RPBE run on Si3CO8 (C2, No. 5) (remark: doubtful: it includes the strain energy of another functional's geometry) finished: formation energy per atom = -2.0 eV per atom
PBE run on rhombohedral BaTiO3, -1.2% biaxial strain in the (0001) plane (remark: without LO-TO splitting) finished: highest phonon wavenumber at q = 0 (without LO–TO splitting) = 540 cm-1 [expt.: unstrained BaTiO3 (R3m): highest zone-centre phonon 522 cm⁻¹ (single crystal, Raman scattering)]
LDA run on Ni2PtCuAl2 (P-4m2), at 10 GPa finished: theoretical energy gap = 0.0 eV
r2SCAN run on VSi4C4Sn (P3m1, No. 156) finished: theoretical energy gap = 0.0 eV
PBE run on NiCu7 (C2/m), +2.4% biaxial strain in the (001) plane, other dimensions held finished: electronic DOS in a window of about ±0.2 eV centered on the Fermi energy = 0.389 states/eV per atom
PBEsol+D3(BJ) run on Se (P21/c, No. 14), -1.5% biaxial strain in the (001) plane, other dimensions held finished: theoretical min. direct gap = 1.142 eV [expt.: unstrained Se (P21/c): optical gap 2.2 eV (300 K, optical transmission)]
MACE-MPA-0 (machine-learned potential) run on Heusler Co2MnGa (Fm-3m, No. 225) finished: vL (polycrystal) = 5.890 km s⁻¹, vt (polycrystal) = 3.313 km s⁻¹, ΘD (elastic) = 481.6 K [expt.: Debye temperature 360 K (L21 full Heusler, single crystal, calorimetric, specific heat)]
Stillinger-Weber (force field) run on Cd4SSeTe2 (P3m1, No. 156), -0.75% biaxial strain in the (0001) plane finished: strain energy Es = 0.983 meV/atom, average in-plane normal stress (+ tensile, − compressive) = -0.702 GPa
PBEsol run on WZ InP finished: lowest zone-center optical phonon frequency (negative if imaginary) = 50.01 cm-1
MACE-MPA-0 (machine-learned potential) run on PbSrZr2O6 (Amm2, No. 38) finished: atomic volume = 15 A^3/atom
PBEsol run on C40 TaSi2 finished: electronic DOS in a window of about ±0.2 eV centered on the Fermi energy = 0.366 states/eV per atom, GH = 152.2 GPa, Young's modulus (Voigt–Reuss–Hill average) = 363.2 GPa, elastic tensor component C11 = 384.1 GPa, elastic tensor component C12 = 82.16 GPa, elastic tensor component C13 = 91.76 GPa [expt.: shear modulus 151 GPa (295 K, resonant ultrasound spectroscopy), Young's modulus 359 GPa (295 K, resonant ultrasound spectroscopy), C11 375.3 GPa (resonant ultrasound spectroscopy), C12 78.4 GPa (resonant ultrasound spectroscopy), C13 90.1 GPa (resonant ultrasound spectroscopy)]
GFN1-xTB (tight binding) run on AgCuCl2 (P3m1, No. 156) finished: elastic tensor component C33 = 81.34 GPa, elastic tensor component C44 = 6.41 GPa